Simulation summary

crystal	symmetry	system	functional	bulk modulus [GPa]	lab value
ReOs3B2	P3m1	-	r²SCAN	389	-
thorium oxytelluride	P4/nmm, #129	-	r²SCAN	35	-
Rh3O5F	Pmn2_1, #31	-	GGA-PBE	203	-
TaRuB	Pmma	-	GGA-PBE	291	-
SmS2	P21/c	-	r²SCAN+rVV10	87	-
BaZnNpN3	P21/m	-	r²SCAN	94	-
AgAuSe	Pnma, #62	-	r²SCAN+rVV10	50	-
BaPbAs	P4/nmm, #129	-	r²SCAN	34	-
LuCuS2	Pnma, #62	-	r²SCAN	80	-
MnRh	Pm-3m	-	r²SCAN	174	-
B2 LuMg	-	-	r²SCAN	48	-
beryllium iodide	I-42d, #122	spin-unpolarized	r²SCAN+rVV10	17	-
Li2CdGe	Fm-3m	-	r²SCAN	45	-
IrTeI	F-43m, #216	-	r²SCAN+rVV10	40	-
LuWO4Cl	P-1, #2	-	r²SCAN+rVV10	68	-
NaAuF4	I4/mcm	-	r²SCAN	39	-
MoPt	P4/mmm, #123	-	r²SCAN	295	-
CaAu2Ga2	I4/mmm	-	r²SCAN	78	-
KCaBi	Pnma, #62	-	r²SCAN+rVV10	24	-
L21 Ni2TiGa	-	-	r²SCAN	185	-
TlMnCrO4	P1, #1	-	r²SCAN+rVV10	49	-
YCoB4	Cmmm	-	r²SCAN	193	-
Sc3NiAl5	Imma	-	r²SCAN	104	-
WMo	Fd-3m, #227	-	r²SCAN	297	-
CsPdPO4	I4/mcm, #140	-	r²SCAN+rVV10	30	-
In2Se3	R3m	-	r²SCAN+rVV10	35	bulk modulus = 40 GPa (3-layer polytype, powder, synchrotron XRD in diamond anvil cell)
GdNiPb	Pnma	-	r²SCAN	88	-
NbVB4	Immm, #71	spin-unpolarized	r²SCAN	292	-
YbGaGe	P6_3/mmc, #194	-	r²SCAN	61	-
Nd2MoO6	I4_1/acd, #142	-	r²SCAN+rVV10	119	-
Cs2HgGe4	Pmmn	-	r²SCAN+rVV10	15	-
c-sodium tetraselenophosphate	-	-	r²SCAN+rVV10	25	-